Computed values

GGA-PBEsol gives Bi-site Sn in LaBiO3 (R3c, rhombohedral) (site fraction 1/6) a computed largest energy gap near the Fermi level of 1.291 eV and a computed ε(lowest unoccupied) − ε(highest occupied) of 0.070 eV. MS2 predicts that CaZrNb2O8 (C2, monoclinic) has a computed largest energy gap near the Fermi level of 3.379 eV and a computed ε(lowest unoccupied) − ε(highest occupied) of 3.379 eV. PBE0 gives Al4P3Sb (P1, triclinic) a computed largest energy gap near the Fermi level of 2.065 eV and a computed ε(lowest unoccupied) − ε(highest occupied) of 2.065 eV. BLYP gives a neutral Li interstitial in MgCdZnO3 (P3m1) (24-atom cell) a computed largest energy gap near the Fermi level of 0.967 eV and a computed ε(lowest unoccupied) − ε(highest occupied) of 0.000 eV. HSE gives tetragonal CsAuBr3 perovskite (I4/mmm) a computed largest energy gap near the Fermi level of 1.438 eV and a computed ε(lowest unoccupied) − ε(highest occupied) of 1.054 eV. In the lab, it shows a band gap of 1.6 eV. PBE+D3(BJ) gives a neutral Se vacancy (site 2 of 6) in a sheet of Bi3SbSe6 (20-atom cell) a computed largest energy gap near the Fermi level of 0.529 eV and a computed ε(lowest unoccupied) − ε(highest occupied) of 0.493 eV. GGA-PBEsol predicts that Si-site Ga (site 4 of 5) in GeSi5N8 (Pm, monoclinic) (dopant: Ga, 10%) (remark: doubtful: the moment doesn't fit the electron count, so bands are partly filled on this k-mesh) has a computed largest energy gap near the Fermi level of 3.811 eV and a computed ε(lowest unoccupied) − ε(highest occupied) of 0.000 eV. HSE06@PBE gives MgCdF4 (Cmmm, orthorhombic) (+1.5% (010) epitaxial strain, {110} in tetragonal indexing) a computed largest energy gap near the Fermi level of 6.181 eV and a computed ε(lowest unoccupied) − ε(highest occupied) of 6.181 eV. optB88-vdW predicts that Si-site Al in wurtzite SiC (-0.75% biaxial strain in the (0001) plane, 1/18 doping) has a computed largest energy gap near the Fermi level of 2.278 eV and a computed ε(lowest unoccupied) − ε(highest occupied) of 0.000 eV. In the lab, undoped SiC (2H, P63mc) shows a band gap of 3.2 eV. HSE06@PBE gives Te substituting for Cl in monoclinic KO3Cl (P21/m) (1 in 8) a computed largest energy gap near the Fermi level of 4.715 eV, a computed ε(lowest unoccupied) − ε(highest occupied) of 1.858 eV, a M_tot per cell of 1 μB and a maximum spin magnetic moment on a single atom of 0.153 μB. Experimentally, undoped KO3Cl (P21/m) has a band gap of 8.0 eV (reflection and photoemission yield spectra). PBE+D2 predicts that CaH2O2 (P-3m1) has a computed largest energy gap near the Fermi level of 4.424 eV and a computed ε(lowest unoccupied) − ε(highest occupied) of 4.424 eV. HSEsol predicts that Ba substituting for K in KPd2O3 (R-3m) (1 in 8) (remark: doubtful) has a computed largest energy gap near the Fermi level of 1.095 eV. PBE0@PBE gives a sheet of GeSb2SeTe3 a computed largest energy gap near the Fermi level of 1.669 eV and a computed ε(lowest unoccupied) − ε(highest occupied) of 1.669 eV. GGA-PBE predicts that GaAl2N3 (Cm, monoclinic) has a computed largest energy gap near the Fermi level of 3.385 eV and a computed ε(lowest unoccupied) − ε(highest occupied) of 3.385 eV. In experiments on GaAl2N3 (alloy, P63mc), the band gap is 4.87 eV (film, optical transmittance and reflectance). mBJ gives B-site Si in KBBF (KBe2BO3F2) (site fraction 1/4) (remark: doubtful) a computed largest energy gap near the Fermi level of 6.808 eV. Experimentally, undoped KBe2BO3F2 (R32) has an optical gap of 8.43 eV (UV absorption edge). PBE+D3(BJ) predicts that a neutral Ga-on-Al antisite defect (site 2 of 4) in Al4GaN5 (R3m, rhombohedral) (40-atom supercell) has a computed largest energy gap near the Fermi level of 2.936 eV and a computed ε(lowest unoccupied) − ε(highest occupied) of 2.936 eV.